Simulation summary

HSEsol run on rhombohedral Al4 Ir2 Ti1 in R-3m finished: computed band gap = 0.00 eV
HSE06 run on monoclinic Ga1 In3 P2 Sb2 in Cm finished: computed band gap = 0.24 eV
r²SCAN run on monoclinic Cd1 In1 Sc2 in C2/m finished: computed band gap = 0.00 eV
r²SCAN+rVV10 run on CuInTe2 in I-42d finished: computed band gap = 0.41 eV [expt.: band gap 0.95 eV]
r²SCAN0 run on tetragonal C1 Ge1 Si2 in I-42d, -1.5% (001) biaxial strain finished: computed band gap = 2.10 eV
HSE06 run on tetragonal Al5 Ni1 Pd4 in P4/mmm, with the lattice vectors of NiCu4Al5 finished: computed band gap = 0.00 eV
HSEsol run on tetragonal Fe2 Rh1 Ta1 in I4/mmm (remark: doubtful: it relaxed to a cell whose proportions differ from the given one's by over 8%) finished: computed band gap = 0.00 eV
PBEsol run on orthorhombic Al1 B1 P2 in Pmn21, uniaxially strained by +2.4% along [001] finished: computed band gap = 0.46 eV
HSE06@PBE run on tetragonal Br4 K2 Pt1 in P4/mmm, with the lattice vectors of K2PtCl4 finished: computed band gap = 2.52 eV
HSE06 run on Hf3Ru3BP2 in P-62m finished: computed band gap = 0.00 eV
HSE06 run on monoclinic La1 Li2 Se4 Y1 in P2/m finished: computed band gap = 2.41 eV
HSE06+D3(BJ) run on monoclinic Hg1 N1 O2 in P21/c, 3 GPa finished: computed band gap = 3.07 eV
r²SCAN run on trigonal Al1 N3 Sc1 Y1 in P-3m1 finished: computed band gap = 0.65 eV
PBEsol run on Mg2Zn3O5 in I-4m2, at 6 GPa finished: computed band gap = 1.41 eV [expt.: Zn0.6Mg0.4O (alloy, wurtzite, P63mc): optical gap 4.35 eV (film, 298 K, direct-gap plot, excitonic edge, barrier layer, optical transmittance)]
r²SCAN+SOC run on monoclinic Ba2 La1 O6 Zr1 in C2/m, 8 GPa finished: computed band gap = 0.00 eV
PBEsol run on zinc blende BeSe, applied [001]–[110] shear of +3.38% finished: computed band gap = 2.30 eV [expt.: unstrained BeSe (F-43m): band gap 4.2 eV]
HSE06 run on tetragonal In2 P4 Si1 Zn1 in I-42m finished: computed band gap = 2.29 eV
HSE06 run on monoclinic Hf1 Nb1 Si4 W2 in Pm finished: computed band gap = 0.00 eV
HSE06 run on ruarsite (RuAsS) in P21/c finished: computed band gap = 1.65 eV [expt.: optical gap 1.2 eV (arsenopyrite type, 298 K, approximate, diffuse reflectance)]
r²SCAN-L run on monoclinic Ag2 Au2 Sn1 in Cm finished: computed band gap = 0.00 eV
HSE06 run on 4H-SiC, -3.6% (0001) biaxial strain finished: computed band gap = 2.91 eV [expt.: unstrained SiC (4H, P63mc): band gap 3.27 eV]
SCAN0 run on orthorhombic Al1 As1 Ga3 Sb3 in Pmm2 finished: computed band gap = 1.53 eV
GW (G0W0 from HSE06) run on InAl3AsSb3 in Cm, at 3 GPa finished: computed band gap = 1.33 eV
HSE06 run on orthorhombic In1 N3 Sc2 in Immm finished: computed band gap = 2.26 eV
HSE06 run on rhombohedral F1 H4 K5 in R-3m, applied [0001]–[11-20] shear of +3.6% finished: computed band gap = 4.50 eV
HSE12 run on trigonal Hg1 Mg3 Se2 Te2 in P3m1 finished: computed band gap = 1.72 eV
r²SCAN run on monoclinic As2 Ba4 Br1 Cl1 in P2/m finished: computed band gap = 1.40 eV
HSE06 run on orthorhombic O3 Ti1 Zn1 in Cmc21 finished: computed band gap = 4.08 eV [expt.: O3 Ti1 Zn1 (R-3): band gap 3.1 eV]
HSE06 run on tetragonal As2 Mg2 Na1 Rb1 in P4mm, with the lattice vectors of KNaMg2As2 finished: computed band gap = 1.63 eV
r²SCAN+D3(BJ)-ATM run on tetragonal Cs2 F1 Nb1 O3 in I4mm finished: computed band gap = 1.99 eV
HSE06 run on RaAl2H6 in R3m finished: computed band gap = 2.77 eV
HSE06 run on monoclinic ordered Sn0.5Ge0.5 in C2/m finished: computed band gap = 0.00 eV